Calculated properties

alpha-Ti₃AlC₂; MACE-MPA-0 (machine-learned potential); elastic constant C44: 91.40 GPa; ν_VRH: 0.203; polycrystalline longitudinal sound velocity: 8.111 km s⁻¹; transverse sound velocity v_t of the polycrystalline aggregate: 4.948 km s⁻¹; Debye temperature from elastic constants: 697.4 K; vs expt.: Poisson's ratio 0.2, longitudinal speed of sound 8880 m/s (312 MAX phase), transverse speed of sound 5440 m/s (312 MAX phase), Debye temperature 765 K (312 MAX phase, calorimetric)
B20 CoSi; GFN1-xTB (tight binding); mean atomic volume: 11.5 Å³ per atom
Ge1 O4 Zr1 (P2₁/c); r2SCAN; mean atomic volume: 11.0 Å³ per atom; vs expt.: Ge1 O4 Zr1 (I41/a): volume 10.41 Å³/atom (diffraction)
Ge1 In2 O7 Si1 (Cm), +2.4% equibiaxial strain in (001); PBE; mean atomic volume: 13.2 Å³ per atom
Li2TaNbO6 (R-3); PW91 (remark: doubtful: it includes the strain energy of another functional's geometry); enthalpy of formation: -2.73 eV per atom
Fe6 Pd1 Pt1 (P4/mmm); PET-OMat-S (machine-learned potential); lowest Γ-point phonon frequency excluding acoustic modes (imaginary reported as negative): 87.96 cm^-1
Fe1 Li2 Na1 O3 (P4₂/mnm); PBE+U; net spin moment: 0.00 μB per atom
Ba2 O6 Ru1 Ti1 (P4/mmm), -1% equibiaxial strain in (001); WC (remark: doubtful); highest spin moment of any atom: 0.000 Bohr magnetons
Cl1 Na1; HSE06; calculated band-gap energy: 6.44 eV; vs expt.: band gap 8.77 eV (direct)
ScVTe10, sheet, +0.8% biaxial strain in its plane; PBE; density of states within about 0.2 eV of the Fermi energy: 0.380 states/eV per atom; spin polarization near the Fermi level: 34.31 %; highest spin moment of any atom: 1.138 Bohr magnetons; energy relative to the unstrained structure: 1.024 meV/atom; avg. in-plane σ_2D (tension > 0): 0.485 N/m
ordered Al₀.₅Ga₀.₅N (P3m1), 3 GPa; GW (G0W0@PBEsol); calculated band-gap energy: 4.18 eV
ordered Sc₀.₅Ga₀.₅N (Imma); PBEsol; ΔE relative to the Fd3̄m configuration: 21.50 meV/atom
As2 Au1 Cu1 Mn2 (P4̄m2); PET-OMat-S (machine-learned potential); enthalpy of formation: 0.02 eV per atom
ZrTiNbN3 (I4mm), -0.5% biaxial strain in the (001) plane; PET-OMat-S (machine-learned potential); mean atomic volume: 11.0 Å³ per atom
HfSiO4 (P-3m1); WC; mean atomic volume: 22.5 Å³ per atom; vs expt.: HfSiO4 (I41/amd): volume 10.73 Å³/atom (diffraction)
Ag2 Ni1 Pd1 (Pmmm), FM ordering; PBEsol; net spin moment: 0.11 μB per atom